First-principles data

[PBE+D3(BJ)] L-antimony(III) oxyfluoride (remark: without LO-TO splitting): ω_max(Γ) = 593 cm-1
[PBE+D3(BJ)] trigonal Te (space group P3121), -3% uniaxial strain along [1-100]: a-axis length = 4.224 Å, c = 6.022 Å, crystal density = 6.701 g/cc, mean nearest-neighbour (NN) spacing = 2.918 Å, minimum first-shell distance around Te = 2.918 Å, longest Te bond length in the first coordination shell = 2.926 Å; vs measured: unstrained Te (hexagonal, P3121): a = 4.457, c = 5.927 Å; unstrained Te (hexagonal-rhombohedral, metallic, P3121): density 6.24 g/cm³
[GGA-PBE] GaAl2N3 (space group P3m1, #156), (0001) in-plane biaxial strain of +2%: out-of-plane strain normal to (0001) = -0.716 %
[PBE+D3(BJ)] α-quartz silica, (0001) in-plane biaxial strain of -0.75%: V/N = 12 A^3/atom; vs measured: unstrained SiO2 (P3121): volume 12.58 Å³/atom (diffraction)
[DFT-LDA] CoAg2Cu (space group R3m, #160): net magnetic moment μ = 0.4 μB per atom
[GGA-PBEsol] LN-type zinc metastannate, +2% strain applied along the [11-20] axis: V/N = 11 A^3/atom
[PBE+D3(BJ)] alpha-zinc phosphide (space group P42/nmc, #137), (001) in-plane biaxial strain of -1.6%: calculated Eg = 0.3 eV; vs measured: unstrained Zn3P2 (tetragonal, P42/nmc): band gap 1.5 eV (direct)
[GGA-PBEsol] SrSc2TiO6 (space group P4/mmm, #123): V/N = 12 A^3/atom
[GGA-PBEsol] RuRhCo2 (space group Cmmm, #65), (001) in-plane biaxial strain of +1.6%: V/N = 12 A^3/atom
[GGA-PBEsol] β-NaFeO2-type zinc germanium nitride, (001) in-plane biaxial strain of +1.5% (remark: doubtful): average of the two in-plane principal stresses (tension taken as positive) = 5.732 GPa
[GGA-PBE] Ba2ZrVS6 (space group P-3m1), +1.5% biaxial strain in the (11-20) plane, other dimensions held: density of states within about 0.2 eV of the Fermi energy = 0.413 states/eV per atom, DOS spin polarization near EF = 63.66 %, highest spin moment of any atom = 0.592 μ_B, strain energy per atom = 2.962 meV atom⁻¹, average of the two in-plane principal stresses (tension taken as positive) = 1.288 GPa
[SCAN] Zn5SSe2Te2 (space group Imm2), -2.4% uniaxial strain along [100]: calculated Eg = 1.3 eV
[PBE+D3(BJ)] ordered GaTe0.25Se0.75 (space group P-3m1, #164), ordered P-3m1 structure with 17% unlike-atom pairs: crystal density = 5.146 g/cc, mean nearest-neighbour (NN) spacing = 2.492 Å, a-axis length = 3.856 Å, c = 32.24 Å
[GGA-PBEsol] TaTiCN (space group P4/mmm, #123), shear strain of +5.4% between the [001] and [100] directions: density of states within about 0.2 eV of the Fermi energy = 0.337 states/eV per atom, mean Fermi velocity ⟨vF⟩ = 8.016 10⁵ m/s, strain energy per atom = 15.41 meV atom⁻¹, shear stress σs = 9.139 GPa
[r²SCAN] strontium aluminum niobate (space group P4/mmm, #123), -0.75% strain applied along the [100] axis: strain energy per atom = 0.693 meV atom⁻¹, uniaxial normal stress (compression negative) = -2.424 GPa
[GGA-PBEsol] Fe2CoPd (space group P4/mmm, #123), in the unit cell of Fe2CoNi: mean nearest-neighbour (NN) spacing = 2.418 Å, average of the 12 shortest interatomic distances from the Pd site = 2.550 Å
[GGA-PBEsol] FePtCdPb (space group P4mm, #99), in the unit cell of FeNiCdPb: calculated Eg = 0.0 eV
[PET-OMAD-S (machine-learned potential)] Mg2GaVP4 (space group I-4, #82), (100) in-plane biaxial strain of +2%: frequency of the lowest Γ-point optical mode (negative values denote imaginary frequencies) = 87.45 cm-1
[r²SCAN+rVV10] Ni3Cd3Te4 (space group Pm, #6): density of states within about 0.2 eV of the Fermi energy = 0.453 states/eV per atom
[MACE-MPA-0 (machine-learned potential)] ReNiGe (space group F-43m, #216): V/N = 15 A^3/atom
[GGA-PBE] TiSnSe4, two-dimensional crystal, both in-plane lattice constants changed by +2% (remark: doubtful): density of states within about 0.2 eV of the Fermi energy = 0.246 states/eV per atom
[GGA-PBE] Sn3STe2 (space group P-3m1, #164), -1% strain applied along the [0001] axis: V/N = 30 A^3/atom
[HSE06@PBE] MgSnO2 (space group P4mm, #99): calculated direct band gap = 2.274 eV
[GGA-PBEsol] BaPbZr2O6 (space group I4mm, #107), +1% strain applied along the [100] axis: c = 8.400 Å, crystal density = 7.047 g/cc, mean nearest-neighbour (NN) spacing = 2.187 Å, minimum first-shell distance around Ba = 2.870 Å, longest Ba bond length in the first coordination shell = 3.069 Å, ⟨ε⊥⟩ = -0.279 %
[SevenNet-0 (machine-learned potential)] SnSiO4 (space group P21): frequency of the lowest Γ-point optical mode (negative values denote imaginary frequencies) = 80.80 cm-1
[LDA (VWN)] FePt2Ni9 (space group P4/mmm, #123), (110) in-plane biaxial strain of +3%: net magnetic moment μ = 0.7 μB per atom
[SCAN] ordered Sn0.4Si0.6 (space group Cm, #8), (001) in-plane biaxial strain of +2% (remark: doubtful: the gap is so narrow that the bands may be crossed or inverted): calculated Eg = 0.1 eV
[GFN1-xTB (tight binding)] tungsten disulfide, two-dimensional crystal, both in-plane lattice constants changed by +1.5%: calculated Eg = 1.8 eV
[GGA-PBEsol] Sc2InAlN4 (space group R-3m), +2% uniaxial strain along [0001]: V/N = 11 A^3/atom
[GGA-PBE] CdCuO2 (space group R3m, #160), -0.5% strain applied along the [0001] axis: density of states within about 0.2 eV of the Fermi energy = 0.787 states/eV per atom, mean Fermi velocity ⟨vF⟩ = 1.803 10⁵ m/s, highest spin moment of any atom = 0.356 μ_B, strain energy per atom = 0.085 meV atom⁻¹
[HSE06@PBE] lead diselenite (space group P21/c, #14), uniaxially strained by -1.5% along [010], zero transverse strain: calculated direct band gap = 4.520 eV
[GGA-PBE] La2Lu2Ge3 (space group P-6m2, #187), 1.5 GPa: a-axis length = 4.621 Å, c = 11.68 Å, crystal density = 6.503 g/cc, mean nearest-neighbour (NN) spacing = 2.847 Å, average distance from the Ge site to the atoms in its nearest-neighbour shell = 2.798 Å